Calculated properties

tetragonal SrPt2As2 (strontium platinum arsenide) (space group I4/mmm, #139); r2SCAN; average volume per atom: 20.6 Å³/atom
orthorhombic Li7Rh7B4 (lithium rhodium boride) (space group Cmmm, #65); r2SCAN; average volume per atom: 12.3 Å³/atom
rhombohedral Co2FeO6Sb (space group R3, #146); r2SCAN+U; average volume per atom: 10.7 Å³/atom
orthorhombic V2MnSi6 (vanadium manganese silicide) (space group C222, #21); r2SCAN; average volume per atom: 12.1 Å³/atom
rhombohedral Ca2P2Se6 (space group R-3, #148); r2SCAN+rVV10; average volume per atom: 26.8 Å³/atom; vs expt.: Ca2P2Se6 (P21/c): volume = 24.90 Å³/atom (diffraction)
FeGeO3(OH) (space group P21); r2SCAN+U; average volume per atom: 8.7 Å³/atom
triclinic F5NiOV (space group P-1, #2); r2SCAN+U+rVV10; average volume per atom: 11.4 Å³/atom
tetragonal BeLi2O4Si (space group I-42m, #121); r2SCAN; average volume per atom: 8.6 Å³/atom; vs expt.: BeLi2O4Si (Pc): volume = 8.88 Å³/atom (diffraction)
hexagonal intermetallic LaPt3Ag2 (space group P6/mmm, #191); r2SCAN; average volume per atom: 19.4 Å³/atom
tetragonal RbPrTe4 (rubidium praseodymium telluride) (space group P4/nbm, #125); r2SCAN; average volume per atom: 37.7 Å³/atom; vs expt.: volume = 36.39 Å³/atom (diffraction)
Cu2SiS3 (space group Cmc21); HSEsol; average volume per atom: 17.2 Å³/atom
orthorhombic LuCoSi3 (lutetium cobalt silicide) (space group Cmmm, #65); r2SCAN; average volume per atom: 15.6 Å³/atom
zircon-type O4PuSi; r2SCAN; average volume per atom: 12.6 Å³/atom
orthorhombic BaO3Si (space group Cmc2_1, #36); PBE0; average volume per atom: 16.3 Å³/atom
seifertite (O2Si); PBE; average volume per atom: 7.9 Å³/atom; vs expt.: O2Si (P3221): volume = 12.56 Å³/atom (diffraction)
α-quartz-type BeF2; r2SCAN; average volume per atom: 10.8 Å³/atom; vs expt.: volume = 11.21 Å³/atom (100 K, diffraction)
cubic intermetallic LaAl3 (space group Pm-3m, #221), no spin; PBE; average volume per atom: 22.0 Å³/atom
pyrite-type CoSe2; r2SCAN; average volume per atom: 17.0 Å³/atom; vs expt.: volume = 16.76 Å³/atom (diffraction)
tetragonal Mn2NiAuSb2 (manganese nickel gold antimonide) (space group P-4m2, #115); r2SCAN; average volume per atom: 19.5 Å³/atom
monoclinic Pd3Se5Te (space group P2_1, #4); r2SCAN+rVV10; average volume per atom: 22.9 Å³/atom
triclinic Sr4Ni11O25 (strontium nickel oxide) (space group P-1, #2); r2SCAN+rVV10; average volume per atom: 11.3 Å³/atom
KTl2AlF6 (space group Fm-3m); r2SCAN; average volume per atom: 16.2 Å³/atom
cubic intermetallic Li3Ga (space group Fm-3m, #225); PBE; average volume per atom: 16.1 Å³/atom
RbNiBr3 (space group P63/mmc); r2SCAN; average volume per atom: 29.3 Å³/atom; vs expt.: volume = 28.40 Å³/atom (diffraction)